Calculated properties

## VHf2NbO8 (Cmm2)
DFT-r2SCAN results
remark: doubtful
mean density of states in a window of roughly ±0.4 eV centred on EF: 0.262 states/eV per atom
near-EF spin polarization: 99.89 %

## ordered Zr₀.₃₇₅Ti₀.₆₂₅Si (#25), under an applied pressure of 2 GPa
DFT-PBE results
mean density of states in a window of roughly ±0.4 eV centred on EF: 0.583 states/eV per atom

## Mo₃ReS₈ (#187)
DFT (LDA) results
mean density of states in a window of roughly ±0.4 eV centred on EF: 0.254 states/eV per atom

## CoP3 (Im-3)
DFT-PBEsol results
remark: doubtful
mean density of states in a window of roughly ±0.4 eV centred on EF: 0.058 states/eV per atom

## C₅Ge₂Si₅ (#8), under an applied pressure of 12 GPa
revPBE+D3(BJ) results
remark: doubtful: the cells may differ in a second way, such as a distortion that only some of them made, so their differences needn't come from the stated change
mean density of states in a window of roughly ±0.4 eV centred on EF: 0.256 states/eV per atom

## MoSeTe₃W (#6), biaxial ε∥ = +2%, (001) plane
PBE+D3(BJ) results
mean density of states in a window of roughly ±0.4 eV centred on EF: 0.351 states/eV per atom
energy relative to the unstrained structure: 9.061 meV atom⁻¹
mean in-plane stress σ∥ (positive = tensile): 3.133 GPa

## ReS₄W (#11), under an applied pressure of 1 GPa
r²SCAN+D3(BJ) results
mean density of states in a window of roughly ±0.4 eV centred on EF: 0.299 states/eV per atom

## Nb2Si6C5Ge3 (P3m1)
DFT (LDA) results
mean density of states in a window of roughly ±0.4 eV centred on EF: 0.299 states/eV per atom

## N₂NbTi (#150)
DFT-r2SCAN results
mean density of states in a window of roughly ±0.4 eV centred on EF: 0.388 states/eV per atom

## Ge₂O₈SiW (#71)
DFT-PBE results
mean density of states in a window of roughly ±0.4 eV centred on EF: 0.231 states/eV per atom

## Mn9InGa2 (P-62m), +1% biaxial strain in the (0001) plane
DFT-PBEsol results
remark: doubtful
mean density of states in a window of roughly ±0.4 eV centred on EF: 1.177 states/eV per atom
near-EF spin polarization: -12.59 %
maximum site-projected spin moment: 0.993 μ_B
energy relative to the unstrained structure: 2.635 meV atom⁻¹
mean in-plane stress σ∥ (positive = tensile): 3.609 GPa

## TaWS2Se2 (P3m1), +1.5% biaxial strain in the (0001) plane
DFT-PBEsol results
mean density of states in a window of roughly ±0.4 eV centred on EF: 0.340 states/eV per atom

## C₂N₂NbTa₇ (#6), biaxial ε∥ = -3.6%, (010) plane
DFT (LDA) results
mean density of states in a window of roughly ±0.4 eV centred on EF: 0.354 states/eV per atom

## Hf3Mo2CrN6 (P3m1), +2% uniaxial strain along [11-20]
DFT-r2SCAN results
remark: not the ground state
mean density of states in a window of roughly ±0.4 eV centred on EF: 0.336 states/eV per atom
near-EF spin polarization: 3.37 %
maximum site-projected spin moment: 2.128 μ_B

## Sr4Bi3 (I-43d)
DFT-PBEsol results
remark: doubtful
mean density of states in a window of roughly ±0.4 eV centred on EF: 0.543 states/eV per atom

## lautite (AsCuS), (001) biaxial strain, ε∥ = +2%, ε⊥ = 0
DFT-PBE results
mean density of states in a window of roughly ±0.4 eV centred on EF: 0.106 states/eV per atom
energy relative to the unstrained structure: 6.970 meV atom⁻¹
mean in-plane stress σ∥ (positive = tensile): 2.689 GPa

## Fe₂GeO₄ (#227), biaxial ε∥ = +1.5%, (111) plane
DFT-PBEsol results
mean density of states in a window of roughly ±0.4 eV centred on EF: 0.455 states/eV per atom
near-EF spin polarization: -98.49 %
maximum site-projected spin moment: 3.409 μ_B
energy relative to the unstrained structure: 2.947 meV atom⁻¹
experiment: unstrained Fe2GeO4 (Fd-3m): ordered moment 4.05 μB (for Fe, 1.8 K, neutron powder diffraction)

## Hf₅Si₃ (#193), constrained to the Ti₅Si₃ lattice
PBE+rVV10L results
mean density of states in a window of roughly ±0.4 eV centred on EF: 0.380 states/eV per atom

## LiNbO₂ (#187)
DFT-PBEsol results
mean density of states in a window of roughly ±0.4 eV centred on EF: 0.452 states/eV per atom
energy relative to the ordered P63/mmc structure: 573.0 meV atom⁻¹

## HgPt₂Te₃ (#164), biaxial ε∥ = -1%, (0001) plane
DFT-r2SCAN results
mean density of states in a window of roughly ±0.4 eV centred on EF: 0.222 states/eV per atom
energy relative to the unstrained structure: 1.937 meV atom⁻¹
mean in-plane stress σ∥ (positive = tensile): -1.134 GPa

## Fe₆Ga₄Li (#166), biaxial ε∥ = -4.5%, (0001) plane
DFT-PBEsol results
mean density of states in a window of roughly ±0.4 eV centred on EF: 0.578 states/eV per atom
near-EF spin polarization: -16.77 %
maximum site-projected spin moment: 1.871 μ_B
mean in-plane stress σ∥ (positive = tensile): -22.45 GPa

## cubic PdSe₂, biaxial ε∥ = -1.5%, (110) plane
DFT-r2SCAN results
mean density of states in a window of roughly ±0.4 eV centred on EF: 0.554 states/eV per atom
energy relative to the unstrained structure: 3.162 meV atom⁻¹
mean in-plane stress σ∥ (positive = tensile): -1.605 GPa

## Co₇Ge₆Ti₄ (#229)
DFT-PBE results
mean density of states in a window of roughly ±0.4 eV centred on EF: 0.670 states/eV per atom

## L10 MnPt
DFT (LDA) results
remark: doubtful: the run may have ended in a false, metastable or unconverged electronic or spin state
mean density of states in a window of roughly ±0.4 eV centred on EF: 0.775 states/eV per atom
maximum site-projected spin moment: 3.055 μ_B
experiment: ordered moment 4.3 μB (for Mn, neutron diffraction)

## Ta2W2Se7Te (P1), +0.8% uniaxial strain along [001]
PBE+D3(BJ) results
remark: doubtful: it relaxed to a cell whose proportions differ from the given one's by over 8%
mean density of states in a window of roughly ±0.4 eV centred on EF: 0.500 states/eV per atom
energy relative to the unstrained structure: 0.470 meV atom⁻¹
uniaxial stress σ (positive in tension): 0.967 GPa

## Ti5MoN6 (C2/m)
SCAN results
mean density of states in a window of roughly ±0.4 eV centred on EF: 0.429 states/eV per atom

## CoAgAl2 (P4/mmm), no spin
DFT-PBE results
mean density of states in a window of roughly ±0.4 eV centred on EF: 0.487 states/eV per atom

## CSiSnZr (#156), constrained to the PbSiCSn lattice
DFT (LDA) results
mean density of states in a window of roughly ±0.4 eV centred on EF: 0.569 states/eV per atom

## C₃Hf₂V (#10)
DFT-PBE results
mean density of states in a window of roughly ±0.4 eV centred on EF: 0.348 states/eV per atom

## Hf₃N₇TiZr₃ (#107), (100) biaxial strain, ε∥ = -3.6%, ε⊥ = 0
DFT-PBE results
mean density of states in a window of roughly ±0.4 eV centred on EF: 0.318 states/eV per atom
energy relative to the unstrained structure: 65.31 meV atom⁻¹
mean in-plane stress σ∥ (positive = tensile): -26.95 GPa

## W3Mo5N8 (P3m1)
DFT-PBE results
remark: doubtful: the average over energy may be far from the value at the Fermi level itself, and can even change the other way
mean density of states in a window of roughly ±0.4 eV centred on EF: 0.400 states/eV per atom

## Ge₄HfSi₄Ti₂Zr (#21), +0.75% [010] uniaxial strain
optB88-vdW results
mean density of states in a window of roughly ±0.4 eV centred on EF: 0.372 states/eV per atom